DFT results

Crystal, Symmetry, System, experiment, Functional, Remark, Result
trigonal Ti3CN2, P-3m1, "V_{Ti}[0] defect (next to 3 C and 3 N), 24-site supercell, all Δμ = 0 relative to the elemental phases", -, PET-OMAD-S (machine-learned potential), -, defect formation energy 5.88 eV
ordered GeTe0.5Se0.5, -, 2D slab, -, PW91, doubtful: it includes the strain energy of another functional's geometry, energy of formation -0.11 eV/atom
hexagonal Pt2Si3, P6_3/mmc, "(0001)-oriented surface, 12.0-Å-thick slab", -, PBE, -, density of states within about 0.2 eV of the Fermi level 0.301 states/eV per atom
FeSe, P4/nmm, -, -, LDA, doubtful, density of states within about 0.2 eV of the Fermi level 0.757 states/eV per atom; mean Fermi velocity 2.548 10⁵ m/s
triclinic Fe4Pt4NiPd3, P1, -, -, PBEsol, doubtful: it includes the strain energy of another functional's geometry, energy of formation -0.09 eV/atom
orthorhombic Fe3Co, Cmmm, "(010)-oriented surface, 5.9-Å-thick slab", -, MEAM (force field), -, surface energy 2.30 J/m2
rhombohedral Zn3S2Te, R3, -, -, PBEsol, -, hole mass (harmonic mean over directions) 0.324 m_e
antifluorite dilithium oxide, -, -, volume 8.19 Å³/atom (diffraction), r2SCAN, -, volume 8.2 Å³/atom
Ti3MoSi3Ge, Pmm2, under -2.4% of biaxial strain in the (001) plane (on the ordered crystal's own axes), -, PBEsol, -, lattice constant a 3.415 Å; lattice constant b 4.316 Å; lattice constant c 7.725 Å
hexagonal NiFe, P-6m2, "(11-20)-oriented surface, 4.9-Å-thick slab", -, PBEsol, -, work function 4.37 eV
tetragonal CsRbSe, P4/nmm, "(100)-oriented surface, 11.5-Å-thick slab", -, PET-OMAD-S+D3(BJ) (machine-learned potential), -, surface energy 0.35 J/m2
orthorhombic Ba2Sn, Pnma, -, -, PBEsol, -, volume 42.0 Å³/atom
Fe2CoNi, P4/mmm, -, -, AM05, -, density of states within about 0.4 eV of the Fermi level 1.197 states/eV per atom; spin polarisation near the Fermi level -15.54 %; largest spin moment on one atom 2.586 μB
orthorhombic Mn3Cu3Sn2, Amm2, -, -, r2SCAN, doubtful: it includes the strain energy of another functional's geometry, energy of formation 0.05 eV/atom
orthorhombic barium dioxide, Immm, "V_{Ba}[0] defect, -1.6% biaxial strain in the (100) plane, 24-atom supercell", -, PBEsol, -, mean outward shift of the defect site's first shell of neighbours 0.174 Å; largest shift of a host atom 0.333 Å
orthorhombic ordered Sn0.5Ge0.5, Pmma, "(001)-oriented surface, 18.5 Å film with H-terminated surfaces", -, r²SCAN+SOC, -, work function 4.43 eV